1. Al4P3As (Amm2): HSE06@PBE computed minimum direct energy gap 2.155 eV
2. In$_3$GaTe$_2$Se$_2$ (No. 156), (0001) biaxial strain, ε = -0.5%: LDA computed minimum direct energy gap 0.169 eV
3. CdIn2O4 (Fd-3m), on the lattice of CdGa2O4: PBE+D3(BJ) computed minimum direct energy gap 1.705 eV
4. diiodine pentoxide (No. 14): SCAN computed minimum direct energy gap 3.113 eV
5. rock-salt CsCl (Fm-3m): HSE06 computed minimum direct energy gap 6.330 eV [measured: CsCl (Pm-3m): band gap 8.3 eV]
6. YGa$_3$Al$_2$N$_6$ (No. 8): GGA-PBE computed minimum direct energy gap 2.171 eV
7. YSc$_2$InN$_4$ (No. 139), +2.25% uniaxial deformation along [100]: HSE03 computed minimum direct energy gap 1.508 eV
8. HgZn3S4 (Pm): WC computed minimum direct energy gap 0.994 eV
9. CsSrF3 (Pm-3m): HSE06 computed minimum direct energy gap 8.459 eV
10. ZrSnS4 (P2/m), +2% uniaxial strain along [001]: HSE06 computed minimum direct energy gap 1.219 eV
11. Cd$_3$F$_2$Br$_4$ (No. 139): HSE06@PBE computed minimum direct energy gap 2.985 eV
12. CaSrTi$_2$O$_6$ (No. 25), -1.5% biaxial strain parallel to (001), zero out-of-plane strain: r2SCANh computed minimum direct energy gap 3.786 eV